Calculated properties

crystal  symmetry  case  experiment  theory  remark  result
monoclinic ordered Si0.5Sn0.5  No. 8  Al on the Sn site (site 5 of 5), 1 out of 15  -  DFT-r2SCAN  -  calculated width of the largest electronic gap close to EF 0.610 eV; calculated occupied-unoccupied gap 0.000 eV
tetragonal ordered Ba0.375Sr0.625TiO3  No. 123  neutral antisite Ti on the Sr sublattice (site 2 of 4), 40-atom simulation cell  -  DFT-PBEsol  doubtful: the moment doesn't fit the electron count, so bands are partly filled on this k-mesh  calculated width of the largest electronic gap close to EF 1.703 eV; calculated occupied-unoccupied gap 0.000 eV
CrVO4-type PVO4  -  neutral antisite P on the vanadium sublattice, 36-atom simulation cell  -  r2SCAN+D3(BJ)-ATM  not the ground state  calculated width of the largest electronic gap close to EF 0.740 eV; calculated occupied-unoccupied gap 0.740 eV
trigonal Sr9Sn3O2  No. 164  Sb on the Sn site (site 2 of 2), 1 out of 6  -  DFT-HSE06  -  calculated width of the largest electronic gap close to EF 0.278 eV; calculated occupied-unoccupied gap 0.000 eV
orthorhombic Ti2FePtSb2  No. 43  -  -  mTASK  -  calculated width of the largest electronic gap close to EF 1.401 eV; calculated occupied-unoccupied gap 1.401 eV
BaAg2SiS3Se  Cm  -  -  DFT-HSE06  -  calculated width of the largest electronic gap close to EF 1.846 eV; calculated occupied-unoccupied gap 1.846 eV
TlSe-type In0.5Ga0.5Te  -  S on the Te site, 25% S doping  -  r2SCANh  -  calculated width of the largest electronic gap close to EF 0.403 eV; calculated occupied-unoccupied gap 0.403 eV
monoclinic B3Si  No. 12  Zn on the B site (site 4 of 4), 1 out of 48  undoped B3Si (Imma): band gap 2.0 eV (diffuse reflectance)  DFT-r2SCAN  doubtful: the cells may be in different spin or electronic states, so their differences needn't come from the stated change  calculated width of the largest electronic gap close to EF 0.246 eV; calculated occupied-unoccupied gap 0.099 eV
monoclinic ordered MgSnP1.5As0.5  No. 5  Ge on the P site (site 1 of 2), 1 out of 12  -  DFT-HSE06  doubtful  calculated width of the largest electronic gap close to EF 0.593 eV
orthorhombic CsLaCdTe3  No. 63  S on the Te site (4-fold site), 1 out of 18  -  DFT-HSE06  -  calculated width of the largest electronic gap close to EF 2.461 eV; calculated occupied-unoccupied gap 2.461 eV
tetragonal HfO2  No. 137  Er on the Hf site, 1 out of 8  undoped HfO2 (phase not stated): band gap 5.6 eV  DD-r2SCANH  -  calculated width of the largest electronic gap close to EF 3.356 eV; calculated occupied-unoccupied gap 1.560 eV; net spin magnetic moment per cell 4 μ_B; largest single-site spin moment (m_max) 3.419 μ_B
RbCd4P2As  R-3m  -  -  DFT-r2SCAN  -  calculated width of the largest electronic gap close to EF 0.258 eV; calculated occupied-unoccupied gap 0.258 eV
orthorhombic CaScCuS2Te  No. 63  -  -  DFT-HSE06  -  calculated width of the largest electronic gap close to EF 0.849 eV; calculated occupied-unoccupied gap 0.849 eV
Cd7S2Te5  R3m  -  -  HISS  -  calculated width of the largest electronic gap close to EF 1.279 eV; calculated occupied-unoccupied gap 1.279 eV
chalcopyrite AgInTe2  -  Pt on the Ag site, 1 out of 8  undoped AgInTe2 (I-42d): band gap 1.0 eV  DFT-HSE06  -  calculated width of the largest electronic gap close to EF 0.423 eV; calculated occupied-unoccupied gap 0.000 eV
monoclinic ordered In0.25Ga0.75As  No. 6  -  In0.25Ga0.75As (alloy, F-43m): band gap 1.18 eV (film, strained on GaAs, optical measurement)  DFT-HSE06  -  calculated width of the largest electronic gap close to EF 0.769 eV; calculated occupied-unoccupied gap 0.769 eV
trigonal Hf3S4Se2  No. 157  -  -  r2SCAN+rVV10  -  calculated width of the largest electronic gap close to EF 1.193 eV; calculated occupied-unoccupied gap 1.193 eV
tetragonal Ga6P5As  No. 115  -  -  DFT-HSE06  -  calculated width of the largest electronic gap close to EF 2.151 eV; calculated occupied-unoccupied gap 2.151 eV
monoclinic ordered GaTe0.125Se0.375S0.5  No. 6  neutral antisite Te on the Se sublattice (site 2 of 3), 32-atom simulation cell  -  DD-r2SCANH  -  calculated width of the largest electronic gap close to EF 2.201 eV; calculated occupied-unoccupied gap 2.201 eV
rhombohedral KLaIn2Cl6  No. 146  -  -  MN15  -  calculated width of the largest electronic gap close to EF 5.597 eV; calculated occupied-unoccupied gap 5.597 eV
orthorhombic ordered W0.25Mo0.75SeTe  No. 25  neutral Se vacancy (next to 3 Mo), 24-atom simulation cell  -  MS2  -  calculated width of the largest electronic gap close to EF 0.239 eV; calculated occupied-unoccupied gap 0.239 eV
monoclinic Rb2Na2ThO4  No. 12  neutral O vacancy (3-fold site), 27-atom simulation cell  -  DSH  -  calculated width of the largest electronic gap close to EF 3.103 eV; calculated occupied-unoccupied gap 1.568 eV
trigonal MgZn2O3  No. 164  Ga on the Zn site (site 2 of 2), 1 out of 16  MgZn2O3 (alloy, P63mc): band gap 3.99 eV (film, optical transmission)  DFT-PBEsol  -  calculated width of the largest electronic gap close to EF 1.354 eV; calculated occupied-unoccupied gap 0.000 eV
triclinic Ge3STe2  No. 1  As on the S site (site 2 of 2), 1 out of 8  -  DFT-r2SCAN  -  calculated width of the largest electronic gap close to EF 0.391 eV; calculated occupied-unoccupied gap 0.000 eV